Calculated properties

NNbZr (space group P3m1, No. 156) / DFT (PBEsol) / theoretical density: 7.530 g/cm³ / average nearest-neighbor distance: 2.201 angstrom / lattice constant a: 3.167 angstrom / lattice constant c: 5.030 angstrom / ⟨dNN⟩ (Nb site, 3-fold coordination): 2.182 angstrom
HfMoSi (space group P3m1, No. 156) / DFT (PBEsol) / theoretical density: 9.673 g/cm³ / average nearest-neighbor distance: 2.528 angstrom / lattice constant a: 3.287 angstrom / lattice constant c: 5.551 angstrom / ⟨dNN⟩ (Si site, 6-fold coordination): 2.567 angstrom
Rh (space group Fm-3m) / DFT (PBEsol) / theoretical density: 12.66 g/cm³ / average nearest-neighbor distance: 2.673 angstrom / lattice constant a: 3.780 angstrom / ⟨dNN⟩ (Rh site, 12-fold coordination): 2.673 angstrom [experiment: density 12.4 g/cm³ (cubic), a = 3.804 Å (fcc)]
Mo2NbTa (space group Cmmm, No. 65) / DFT (PBEsol) / theoretical density: 11.85 g/cm³ / average nearest-neighbor distance: 2.741 angstrom / lattice constant a: 3.195 angstrom / cell length b: 4.584 angstrom / lattice constant c: 8.914 angstrom / ⟨dNN⟩ (Ta site, 8-fold coordination): 2.767 angstrom
rock-salt lead(II) selenide / DFT (PBEsol) / theoretical density: 8.358 g/cm³ / average nearest-neighbor distance: 3.052 angstrom / lattice constant a: 6.104 angstrom / ⟨dNN⟩ (Pb site, 6-fold coordination): 3.052 angstrom [experiment: density 8.1 g/cm³ (clausthalite, 288 K), a = 6.123 Å (rocksalt)]
LiAsO3 (lithium metaarsenate) (space group R-3c, No. 167) / DFT (PBEsol) / theoretical density: 3.919 g/cm³ / average nearest-neighbor distance: 1.755 angstrom / lattice constant a: 5.115 angstrom / lattice constant c: 14.57 angstrom / ⟨dNN⟩ (As site, 3-fold coordination): 1.666 angstrom [experiment: LiAsO3 (C2/c): density 3.66 g/cm³ (single crystal, pycnometry)]
hexagonal zinc(II) sulfide / DFT (PBEsol) / theoretical density: 4.220 g/cm³ / average nearest-neighbor distance: 2.317 angstrom / lattice constant a: 3.779 angstrom / lattice constant c: 6.202 angstrom / ⟨dNN⟩ (S site, 4-fold coordination): 2.318 angstrom [experiment: density 4.09 g/cm³ (wurtzite 2H, X-ray density), a = 3.82, c = 6.238 Å (wurtzite)]
cubic antiperovskite INa3O / DFT (PBEsol) / theoretical density: 3.451 g/cm³ / average nearest-neighbor distance: 2.529 angstrom / lattice constant a: 4.672 angstrom / ⟨dNN⟩ (Na site, 2-fold coordination): 2.336 angstrom [experiment: a = 4.689 Å (295 K, powder X-ray diffraction)]
In (space group R-3m) / DFT (PBEsol) / theoretical density: 7.328 g/cm³ / average nearest-neighbor distance: 3.159 angstrom / lattice constant a: 3.528 angstrom / lattice constant c: 7.243 angstrom / ⟨dNN⟩ (In site, 6-fold coordination): 3.159 angstrom [experiment: In (A6, I4/mmm): density 7.31 g/cm³ (298 K)]
B2 nickel monoaluminide (space group Pm-3m, No. 221) / DFT (PBEsol) / theoretical density: 6.062 g/cm³ / average nearest-neighbor distance: 2.479 angstrom / lattice constant a: 2.863 angstrom / ⟨dNN⟩ (Ni site, 12-fold coordination): 2.607 angstrom [experiment: density 5.86 g/cm³, a = 2.881 Å (diffraction)]
KPZn (space group P-6m2, No. 187) / DFT (PBEsol) / theoretical density: 3.145 g/cm³ / average nearest-neighbor distance: 2.701 angstrom / lattice constant a: 4.034 angstrom / lattice constant c: 5.073 angstrom / ⟨dNN⟩ (P site, 3-fold coordination): 2.329 angstrom
C3Nb2Zr (space group P-3m1, No. 164) / DFT (PBEsol) / theoretical density: 7.514 g/cm³ / average nearest-neighbor distance: 2.248 angstrom / lattice constant a: 3.196 angstrom / lattice constant c: 7.821 angstrom / ⟨dNN⟩ (Nb site, 6-fold coordination): 2.238 angstrom
Ag3Ni (space group P-6m2, No. 187) / DFT (PBEsol) / theoretical density: 10.48 g/cm³ / average nearest-neighbor distance: 2.687 angstrom / lattice constant a: 2.775 angstrom / lattice constant c: 9.083 angstrom / ⟨dNN⟩ (Ag site, 12-fold coordination): 2.798 angstrom
Li4SSe (space group P4/mmm, No. 123) / DFT (PBEsol) / theoretical density: 2.361 g/cm³ / average nearest-neighbor distance: 2.493 angstrom / avg. distance from S to its 8 NNs: 2.483 angstrom / avg. distance from Se to its 8 NNs: 2.542 angstrom
perovskite-type BRh3Y (space group Pm-3m, No. 221) / DFT (PBEsol) / theoretical density: 9.491 g/cm³ / average nearest-neighbor distance: 2.247 angstrom / lattice constant a: 4.150 angstrom / ⟨dNN⟩ (Y site, 12-fold coordination): 2.934 angstrom [experiment: a = 4.163 Å (polycrystal, powder X-ray diffraction)]
rock-salt tin monotelluride / DFT (PBEsol) / theoretical density: 6.573 g/cm³ / average nearest-neighbor distance: 3.145 angstrom / lattice constant a: 6.290 angstrom / ⟨dNN⟩ (Sn site, 6-fold coordination): 3.145 angstrom [experiment: density 6.5 g/cm³ (cubic, 298 K), a = 6.32 Å (room-temperature powder XRD)]
BN (boron nitride) (space group F-43m, No. 216), biaxially strained by -1.5% in the (001) plane / DFT (PBEsol) / theoretical density: 3.595 g/cm³ / average nearest-neighbor distance: 1.550 angstrom / minimum first-shell distance around B: 1.550 angstrom / longest B bond length in the first coordination shell: 1.550 angstrom / strain perpendicular to the (001) plane: 0.685 % [experiment: unstrained BN (zinc blende (c-BN), F-43m): density 3.47 g/cm³]
Al6NbTa (space group Cmmm, No. 65) / DFT (PBEsol) / theoretical density: 5.790 g/cm³ / average nearest-neighbor distance: 2.705 angstrom / lattice constant a: 5.412 angstrom / cell length b: 8.535 angstrom / lattice constant c: 5.411 angstrom / avg. distance from Ta to its 12 NNs: 2.812 angstrom
Mo2Ti (space group I4/mmm, No. 139) / DFT (PBEsol) / theoretical density: 8.660 g/cm³ / average nearest-neighbor distance: 2.678 angstrom / lattice constant a: 3.112 angstrom / lattice constant c: 9.496 angstrom / ⟨dNN⟩ (Ti site, 8-fold coordination): 2.745 angstrom
Cu (space group Fm-3m) / DFT (PBEsol) / theoretical density: 9.371 g/cm³ / average nearest-neighbor distance: 2.516 angstrom / lattice constant a: 3.558 angstrom / ⟨dNN⟩ (Cu site, 12-fold coordination): 2.516 angstrom [experiment: density 8.96 g/cm³ (cubic, 298 K), a = 3.6 Å]
L12 Ir3Zr (space group Pm-3m, No. 221), biaxially strained by +3% in the (001) plane / DFT (PBEsol) / theoretical density: 17.68 g/cm³ / average nearest-neighbor distance: 2.785 angstrom / minimum first-shell distance around Zr: 2.785 angstrom / longest Zr bond length in the first coordination shell: 2.865 angstrom / strain perpendicular to the (001) plane: -2.840 %
AlTa3 (space group P6_3/mmc, No. 194) / r2SCAN meta-GGA / theoretical density: 13.47 g/cm³ / average nearest-neighbor distance: 2.884 angstrom / lattice constant a: 5.812 angstrom / lattice constant c: 4.802 angstrom / ⟨dNN⟩ (Ta site, 12-fold coordination): 2.916 angstrom
AgAlCu (space group P3m1, No. 156) / DFT (PBEsol) / theoretical density: 7.555 g/cm³ / average nearest-neighbor distance: 2.598 angstrom / lattice constant a: 2.807 angstrom / lattice constant c: 6.390 angstrom / ⟨dNN⟩ (Ag site, 12-fold coordination): 2.777 angstrom
AsNbP (space group Cm, No. 8) / DFT (PBEsol) / theoretical density: 6.609 g/cm³ / average nearest-neighbor distance: 2.510 angstrom / lattice constant a: 9.091 angstrom / cell length b: 3.300 angstrom / lattice constant c: 7.639 angstrom / conventional unit-cell parameter β: 119.3 degrees
In2GaN3 (space group P-3m1) / DFT (PBEsol) / theoretical density: 8.206 g/cm³ / average nearest-neighbor distance: 2.234 angstrom / lattice constant a: 3.189 angstrom / lattice constant c: 7.842 angstrom / ⟨dNN⟩ (In site, 6-fold coordination): 2.302 angstrom
LiNi2Sn (space group Fm-3m) / r2SCAN meta-GGA / theoretical density: 7.682 g/cm³ / average nearest-neighbor distance: 2.574 angstrom / lattice constant a: 5.945 angstrom / ⟨dNN⟩ (Li site, 8-fold coordination): 2.574 angstrom [experiment: a = 5.963 Å (diffraction)]
Hf2TiTaN4 (space group I-4m2) / DFT (PBEsol) / theoretical density: 12.47 g/cm³ / average nearest-neighbor distance: 2.186 angstrom / lattice constant a: 4.408 angstrom / lattice constant c: 8.796 angstrom / ⟨dNN⟩ (Ta site, 6-fold coordination): 2.201 angstrom
h-scandium mononitride (space group P6_3/mmc, No. 194) / DFT (PBEsol) / theoretical density: 3.709 g/cm³ / average nearest-neighbor distance: 2.134 angstrom / lattice constant a: 3.697 angstrom / lattice constant c: 4.461 angstrom / ⟨dNN⟩ (Sc site, 4-fold coordination): 2.158 angstrom [experiment: ScN (NaCl type, Fm-3m): density 4.34 g/cm³ (298 K)]
Mg8PbGe3 (space group Pm-3m) / DFT (PBEsol) / theoretical density: 3.785 g/cm³ / average nearest-neighbor distance: 2.792 angstrom / lattice constant a: 6.478 angstrom / avg. distance from Pb to its 8 NNs: 2.868 angstrom / avg. distance from Ge to its 8 NNs: 2.785 angstrom
NiPd (space group I4_1/amd, No. 141) / DFT (PBEsol) / theoretical density: 10.85 g/cm³ / average nearest-neighbor distance: 2.594 angstrom / lattice constant a: 3.668 angstrom / lattice constant c: 7.510 angstrom / ⟨dNN⟩ (Pd site, 12-fold coordination): 2.615 angstrom
CN3Ti3V (space group P4mm, No. 99) / r2SCAN meta-GGA / theoretical density: 5.482 g/cm³ / average nearest-neighbor distance: 2.068 angstrom / lattice constant a: 2.988 angstrom / lattice constant c: 8.435 angstrom / ⟨dNN⟩ (V site, 6-fold coordination): 2.106 angstrom
IrRu5 (space group P-6m2, No. 187) / DFT (PBEsol) / theoretical density: 14.36 g/cm³ / average nearest-neighbor distance: 2.627 angstrom / lattice constant a: 2.697 angstrom / lattice constant c: 12.80 angstrom / ⟨dNN⟩ (Ir site, 12-fold coordination): 2.688 angstrom